DFT-r2SCAN run on monoclinic Ca4Al2Si2O11 (C2) finished: bulk modulus B = 153 GPa
r2SCAN+rVV10 run on CrVO4-type InPO4 finished: bulk modulus B = 104 GPa [measured: bulk modulus 97 GPa (powder, synchrotron XRD in a diamond anvil cell)]
r2SCAN+rVV10 run on hexagonal MoSi2N4 (P6_3/mmc) finished: bulk modulus B = 138 GPa
r2SCAN+rVV10 run on tetragonal Ag2HgSnS4 (silver mercury tin sulfide) (I-4) finished: bulk modulus B = 60 GPa
DFT-r2SCAN run on tetragonal NaLuCr2O8 (sodium lutetium chromium oxide) (I-4) finished: bulk modulus B = 96 GPa
DFT-PBE run on WFe2Be (Fm-3m) finished: bulk modulus B = 257 GPa
r2SCAN+rVV10 run on orthorhombic CdPbPo2 (P2_12_12_1) finished: bulk modulus B = 27 GPa
DFT-r2SCAN run on Sc2S3-type Lu2Se3 finished: bulk modulus B = 48 GPa
r2SCAN+rVV10 run on zabuyelite (Li2CO3) (C2/c) finished: bulk modulus B = 61 GPa [measured: bulk modulus 31.5 GPa (powder, high-pressure neutron diffraction)]
r2SCAN+U run on orthorhombic CrTiO4 (chromium titanium oxide) (Pmn2_1) finished: bulk modulus B = 231 GPa
DFT-r2SCAN run on rhombohedral V2CN (R-3m), NSP calculation finished: bulk modulus B = 323 GPa
DFT-PBE run on Y2In (P63/mmc) finished: bulk modulus B = 54 GPa
r2SCAN+rVV10 run on trigonal CsKBe2V2O8 (P-3m1) finished: bulk modulus B = 48 GPa
DFT-r2SCAN run on hexagonal Ca3CuSi5 (calcium copper silicide) (P-62m) finished: bulk modulus B = 73 GPa
DFT-PBE run on tetragonal Ta4WReB4 (tantalum tungsten rhenium boride) (P4/m) finished: bulk modulus B = 299 GPa
r2SCAN+rVV10 run on BaAgSeF (P4/nmm) finished: bulk modulus B = 57 GPa
DFT-PBE run on hexagonal intermetallic YCu2 (P6/mmm) finished: bulk modulus B = 81 GPa
DFT-r2SCAN run on orthorhombic intermetallic Lu2Ni2Pb (Immm) finished: bulk modulus B = 96 GPa
DFT-r2SCAN run on cubic AlVO4 (aluminum vanadium oxide) (F-43m) finished: bulk modulus B = 104 GPa
DFT-r2SCAN run on triclinic TaReO2(PO4)2 (P-1) finished: bulk modulus B = 88 GPa
DFT-r2SCAN run on monoclinic CaTiGeO5 (C2/c) finished: bulk modulus B = 123 GPa
DFT-r2SCAN run on hexagonal Lu3Ru9Be2B4 (lutetium ruthenium beryllium boride) (P6/mmm) finished: bulk modulus B = 209 GPa
DFT-r2SCAN run on La4GdS4Cl (C2/m) finished: bulk modulus B = 79 GPa
DFT-r2SCAN run on YMnSi (P4/nmm) finished: bulk modulus B = 86 GPa
r2SCAN+rVV10 run on monoclinic Rb3LiPb2O6 (rubidium lithium lead oxide) (C2/m) finished: bulk modulus B = 76 GPa
DFT-r2SCAN run on monoclinic LaB3O6 (P2_1) finished: bulk modulus B = 162 GPa
DFT-r2SCAN run on trigonal Ba3CdTa2O9 (barium cadmium tantalum oxide) (P-3m1) finished: bulk modulus B = 146 GPa
DFT-r2SCAN run on Mg4MnO5 (I4/m) finished: bulk modulus B = 165 GPa
DFT-r2SCAN run on GdIr2Si2 (I4/mmm) finished: bulk modulus B = 184 GPa
DFT-r2SCAN run on tetragonal Pt2Si (platinum silicide) (I4/mmm), NSP calculation finished: bulk modulus B = 228 GPa
r2SCAN+rVV10 run on K2ZnPb (Cmcm) finished: bulk modulus B = 16 GPa
DFT-r2SCAN run on orthorhombic intermetallic Y2NiAl (Amm2) finished: bulk modulus B = 60 GPa